Experimentally, SrSi2 (P4132) has a volume of 23.26 Å³/atom (diffraction). We ran MACE-MPA-0 (machine-learned potential) on SrSi2 (space group P6/mmm) and found that its atomic volume is 23.0 Å³ per atom.
When RuAl<sub>2</sub> (space group P4/mmm) is calculated with DFT-r2SCAN, the atomic volume is 16.7 Å³ per atom.
Experimentally, TaN (P-6m2) has a volume of 10.78 Å³/atom (diffraction). When WC-type TaN is calculated with PET-MAD-S 1.6 (machine-learned potential), the atomic volume is 10.7 Å³ per atom.
We ran DFT-r2SCAN on Ti<sub>2</sub>VCN<sub>2</sub> (space group P3m1) and found that its atomic volume is 9.3 Å³ per atom.
When ZnO (P63mc) is measured, the volume is 11.90 Å³/atom (293 K, diffraction). We ran DFT-PBEsol on ZnO and found that its atomic volume is 11.9 Å³ per atom.
Experiment gives unstrained GaN (P63mc) a volume of 11.52 Å³/atom (diffraction). We ran PET-MAD-S 1.6 (machine-learned potential) on GaN (-1.5% biaxial strain in the (0001) plane) and found that its atomic volume is 11.1 Å³ per atom.
Experimentally, ZrC (Fm-3m) has a volume of 12.98 Å³/atom (298 K, diffraction). We ran PET-MAD-S 1.6 (machine-learned potential) on rock-salt ZrC (space group Fm-3m) and found that its atomic volume is 13.2 Å³ per atom.
Experimentally, La (Fm-3m) has a volume of 37.30 Å³/atom (diffraction). When hcp La (space group P63/mmc) is calculated with r2SCAN+rVV10, the atomic volume is 37.1 Å³ per atom.
We ran DFT-r2SCAN on Mo<sub>2</sub>IrCu (space group Pmm2) and found that its atomic volume is 14.2 Å³ per atom.
When HgBeS<sub>2</sub> (space group R3m) is calculated with DFT (LDA), the atomic volume is 18.7 Å³ per atom.
We ran GFN1-xTB (tight binding) on SnGeSi4 (space group I-4m2) (+3% biaxial strain in the (001) plane) and found that its atomic volume is 24.3 Å³ per atom.
When CuAlSe2 (I-42d) is measured, the volume is 21.54 Å³/atom (diffraction). When CuAlSe2 (space group R-3m) is calculated with DFT-PBEsol, the atomic volume is 21.7 Å³ per atom.
When ordered Ge<sub>0.5</sub>Si<sub>0.5</sub>C (space group P-4m2) (-1% biaxial strain in the (100) plane) is calculated with GFN1-xTB (tight binding), the atomic volume is 11.6 Å³ per atom.
Experimentally, K2Te (Fm-3m) has a volume of 45.15 Å³/atom (diffraction). We ran DFT-PBEsol on K<sub>2</sub>Te (space group Fm-3m) and found that its atomic volume is 43.7 Å³ per atom.
We ran DFT-PBEsol on LiGa3 (space group Pm-3m) and found that its atomic volume is 15.9 Å³ per atom.
Measurements on FeAs2 (Pnnm) find a volume of 15.24 Å³/atom (diffraction). When FeAs<sub>2</sub> (space group Pnnm) is calculated with DFT-PBE, the atomic volume is 15.3 Å³ per atom.
We ran DFT-PBEsol on SbAl<sub>3</sub>As<sub>4</sub> (space group P-43m) and found that its atomic volume is 25.1 Å³ per atom.
In the lab, Al2Cu (I4/mcm) shows a volume of 14.96 Å³/atom (diffraction). We ran rVV10 on Al<sub>2</sub>Cu (space group Immm) and found that its atomic volume is 14.7 Å³ per atom.
We ran DFT-PBEsol on TiSiC<sub>2</sub> (space group P-4m2) and found that its atomic volume is 11.6 Å³ per atom.
Experimentally, SiC (F-43m) has a volume of 10.35 Å³/atom (diffraction). We ran DFT-PBEsol on beta-SiC and found that its atomic volume is 10.4 Å³ per atom.
We ran DFT-PBE on In<sub>2</sub>GaN<sub>3</sub> (space group I-4m2) and found that its atomic volume is 14.6 Å³ per atom.
Experiment gives unstrained SiO2 (P3221) a volume of 12.56 Å³/atom (298 K, diffraction). When beta-cristobalite SiO<sub>2</sub> (space group I-42d) (+2.25% biaxial strain in the (001) plane) is calculated with DFT-PBEsol, the atomic volume is 15.7 Å³ per atom.
Measurements on Ag2F (P-3m1) find a volume of 14.56 Å³/atom (diffraction). We ran PET-MAD-S 1.6 (machine-learned potential) on silver subfluoride (Ag2F) (space group P-3m1) and found that its atomic volume is 14.8 Å³ per atom.
Measurements on NaI (Fm-3m) at ambient pressure find a volume of 33.90 Å³/atom (diffraction). When NaI (space group Fm-3m) (at 0.5 GPa) is calculated with PET-OMAD-S (machine-learned potential), the atomic volume is 31.9 Å³ per atom.
When RuPd<sub>3</sub> (space group Pm-3m) is calculated with DFT-PBE, the atomic volume is 14.9 Å³ per atom.
Experiment gives unstrained CoLiO2 (R-3m) a volume of 8.06 Å³/atom (diffraction). We ran PET-OMAD-S+D3(BJ) (machine-learned potential) on HT-CoLiO₂ (-1% (101̄0) biaxial strain) and found that its atomic volume is 7.6 Å³ per atom.
When NiCu (space group I41/amd) is calculated with EAM (force field), the atomic volume is 11.3 Å³ per atom.
We ran PBE+D3(BJ) on CaGe2 (space group I4/mmm) and found that its atomic volume is 23.5 Å³ per atom.
Experiment gives Ge (Fd-3m) at ambient pressure a volume of 22.64 Å³/atom (298 K, diffraction). We ran PET-MAD-S 1.6 (machine-learned potential) on Ge (at 2 GPa) and found that its atomic volume is 22.3 Å³ per atom.
In experiments on unstrained Nb3Sn (Pm-3n), the volume is 18.64 Å³/atom (diffraction). When cubic Nb<sub>3</sub>Sn (+0.5% biaxial strain in the (001) plane) is calculated with DFT-PBEsol, the atomic volume is 18.2 Å³ per atom.
When rock salt CaSe (+0.75% uniaxial strain along [001]) is calculated with DFT-PBE, the atomic volume is 26.6 Å³ per atom.
When BaF2 (Fm-3m) at ambient pressure is measured, the volume is 19.86 Å³/atom (diffraction). We ran LAK on cubic BaF2 (space group Fm-3m) (at 10 GPa) and found that its atomic volume is 17.8 Å³ per atom.